{"formula": "(112̄0)-oriented AlN₂Sc surface", "sg": "P3m1", "case": "6.6 Å thick layer", "xc": "HSE12", "E_vac − E_CBM [eV]": 1.73}
{"formula": "cadmium monosulfide (CdS)", "sg": "P4₂/mnm", "case": "(110) slab, 12.5 Å thick layer", "xc": "N12-SX", "E_vac − E_CBM [eV]": 4.73, "measured": "CdS (P63mc): electron affinity 4.8 eV (single crystal, photoemission)"}
{"formula": "Se₃TeZr₂", "sg": "C2/m", "case": "atomically thin sheet, 1L", "xc": "MS-B86bl", "E_vac − E_CBM [eV]": 4.87}
{"formula": "F₂O₆P₂Zr", "case": "H(F) in a sheet, sublattice concentration 1/6", "xc": "DFT-r2SCAN", "remark": "doubtful", "E_vac − E_CBM [eV]": 2.96}
{"formula": "(100)-oriented Cd₃SeTe₄Zn₂ surface", "sg": "Imm2", "case": "8.8 Å thick layer", "xc": "WC", "E_vac − E_CBM [eV]": 3.64}
{"formula": "(010)-oriented CdHg₂Te₅Zn₂ surface", "sg": "R3m", "case": "8.9 Å thick layer", "xc": "DFT-PBEsol", "E_vac − E_CBM [eV]": 3.96}
{"formula": "(112̄0)-oriented CdMgSeTe surface", "sg": "R3m", "case": "6.6 Å thick layer", "xc": "DFT-HSE06", "E_vac − E_CBM [eV]": 3.31}
{"formula": "Pb3Sn2Se4Te", "sg": "R3m", "case": "(11-20) surface, 4.3 Å film", "xc": "DFT (LDA)", "E_vac − E_CBM [eV]": 3.80}
{"formula": "CdMgTe₅Zn₃", "case": "(010) thin film, thickness: approx. 9 Å, indexing: ordered cell, substitution: S for outermost Te", "xc": "optPBE-vdW", "E_vac − E_CBM [eV]": 4.17}
{"formula": "HgZn2Te3", "sg": "Imm2", "case": "(010) surface, 19.7 Å film", "xc": "DFT-HSE06", "E_vac − E_CBM [eV]": 3.84}
{"formula": "(110)-oriented Au₂CsRb surface", "sg": "Amm2", "case": "12.1 Å thick layer", "xc": "N12", "E_vac − E_CBM [eV]": 1.92}
{"formula": "(001)-oriented Ba₂SeTe surface", "sg": "Pmmn", "case": "9.6 Å thick layer", "xc": "HSEsol", "E_vac − E_CBM [eV]": 2.44}
{"formula": "MgCdS2", "sg": "Pna21", "case": "(100) surface, 10.6 Å film", "xc": "HSEsol", "E_vac − E_CBM [eV]": 3.66}
{"formula": "ClSbTe", "sg": "P3m1", "case": "atomically thin sheet, 1L", "xc": "r²SCAN+D3(BJ)", "remark": "doubtful", "E_vac − E_CBM [eV]": 5.06}
{"formula": "PdPt₃Se₈", "case": "atomically thin sheet", "xc": "DFT-HSE06", "E_vac − E_CBM [eV]": 4.64}
{"formula": "LaMnSbO6", "sg": "P312", "case": "(11-20) surface, 5.1 Å film", "xc": "r²SCAN+SOC", "E_vac − E_CBM [eV]": 4.98}
{"formula": "(010)-oriented Ag₂HgSeSiTe₃ surface", "sg": "Cm", "case": "13.1 Å thick layer", "xc": "HISS", "E_vac − E_CBM [eV]": 4.35}
{"formula": "(112̄0)-oriented CdS₄Zn₃ surface", "sg": "R3m", "case": "3.9 Å thick layer", "xc": "HISS", "E_vac − E_CBM [eV]": 3.01}
{"formula": "lanthanum orthotantalate (LaTaO₄)", "sg": "I4₁/a", "case": "(101) slab, 9.7 Å thick layer", "xc": "DFT-PBEsol", "E_vac − E_CBM [eV]": 1.16}
{"formula": "SrCa5S6", "sg": "C2/m", "case": "(010) surface, 12.1 Å film", "xc": "vdW-DF3-opt1", "E_vac − E_CBM [eV]": 2.72}
{"formula": "NaNiO2", "sg": "P21/c", "case": "(110) surface, 11.7 Å film", "xc": "DFT-HSE06", "E_vac − E_CBM [eV]": 3.35}
{"formula": "PSYZn", "case": "atomically thin sheet", "xc": "DFT-HSE06", "E_vac − E_CBM [eV]": 4.84}
{"formula": "(101̄0)-oriented BiGaTe₂ surface", "sg": "R3̄m", "case": "7.6 Å thick layer", "xc": "TASK", "E_vac − E_CBM [eV]": 3.90}
{"formula": "Pt₂Se₃Te", "sg": "P2/m", "case": "atomically thin sheet, 1L", "xc": "DFT (LDA)", "E_vac − E_CBM [eV]": 4.98}